C6H5ClN2O2 (P-1): calculated and measured properties

### Volume
| source | value | notes |
|---|---|---|
| r2SCAN+rVV10 | 10.25 Å³/atom | calculated |
| expt. | 11.07 Å³/atom | 295 K, diffraction |